Simulation summary

fluorite-type strontium dichloride by AM05 -> lattice parameter a 6.970 angstrom; vs experiment: a = 6.974 Å (fluorite)
rhenium phosphide Re2P (Pnma) by rVV10 -> stiffness matrix element C33 469 GPa, stiffness matrix element C44 196 GPa, stiffness matrix element C66 167 GPa
CsCl-type cobalt monoaluminide by revTPSS -> enthalpy of formation -0.59 eV atom⁻¹; vs experiment: formation enthalpy = -26.4 kcal/mol (298 K)
trizinc diarsenide (P42/nmc) by vdW-DF2 -> enthalpy of formation -0.19 eV atom⁻¹; vs experiment: formation enthalpy = -136 kJ/mol
cubic potassium metaniobate by LAK -> stiffness matrix element C33 408 GPa, stiffness matrix element C44 100 GPa, stiffness matrix element C66 100 GPa; vs experiment: C44 = 90 GPa (cubic perovskite)
PbVO2(SeO3)F (Pbca) by r²SCANh -> atomic volume 14.4 Å³/atom; vs experiment: volume = 14.46 Å³/atom (293 K, diffraction)
YMnO3 (P63cm) by r²SCAN+D4 -> enthalpy of formation -3.08 eV atom⁻¹
Mn2O3 (Pbca) by B3LYP -> computed direct band gap 2.51 eV; vs experiment: Mn2O3 (ζ, perovskite, P-1): band gap = 0.45 eV (direct)
titanium nickelide austenite by optB88-vdW -> enthalpy of formation -0.39 eV atom⁻¹; vs experiment: formation enthalpy = -15.9 kcal/mol (CsCl type, 298 K)
CeRhIn5 (P4/mmm) by B3LYP -> net spin moment 0.15 μB/atom
melilite-type Ca2ZnSi2O7 by r²SCAN -> total (electronic + ionic) dielectric constant 10.8; vs experiment: static permittivity = 11 (polycrystal, microwave measurement)
EuPO4 (P21/c) by GGA-PBEsol -> computed band gap E_g 0.00 eV
cubic scandium sesquioxide, cell and ions relaxed in r2SCAN+rVV10 by r²SCAN (remark: of the electrons alone, at long wavelengths) -> index of refraction 2.06, Δn 0.000; vs experiment: refractive index = 1.88 (at 550 nm)
calcium metagermanate perovskite (Pnma) by SCAN -> lattice parameter a 5.289 angstrom, lattice constant b 7.452 angstrom, unit cell dimension c 5.260 angstrom; vs experiment: a = 5.27, b = 7.447, c = 5.261 Å (single crystal, 295 K, single-crystal X-ray diffraction, on the paper's own axes)
rock-salt europous oxide by B3LYP -> Debye temperature T_D 346 K; vs experiment: Debye temperature = 350 K
rhombohedral cesium trichlorogermanate (R3m) by LAK -> enthalpy of formation -1.61 eV atom⁻¹
Ba6SbB3S12 (P21/c) by HSE06+D3 -> computed direct band gap 3.32 eV
CuAl2-type iron digermanide by r²SCAN -> lattice parameter a 5.914 angstrom, unit cell dimension c 4.916 angstrom; vs experiment: a = 5.9, c = 4.94 Å (tetragonal)
CrB-type yttrium monosilicide by revTPSS -> lattice parameter a 4.251 angstrom, lattice constant b 10.507 angstrom, unit cell dimension c 3.821 angstrom; vs experiment: a = 4.25, c = 3.83 Å (on the paper's own axes)
tantalum germanide Ta5Ge3 (I4/mcm) by MS2 -> atomic volume 16.2 Å³/atom
MnSO4 (Cmcm) by RPBE (remark: in its own antiferromagnetic order) -> net spin moment 0.00 μB/atom
siderite (iron(II) carbonate) by r²SCAN+U, with HSE06's ε∞ -> total (electronic + ionic) dielectric constant 7.5; vs experiment: static permittivity = 6.78 (siderite, natural mineral)
AlO(OH) (Pmn21) by MS2 -> compression modulus 168 GPa; vs experiment: bulk modulus = 162.9 GPa (single crystal, Brillouin scattering)
corundum-type dirhodium trioxide by revTPSS -> lattice parameter a 5.141 angstrom, unit cell dimension c 13.930 angstrom; vs experiment: a = 5.11, c = 13.82 Å (corundum type)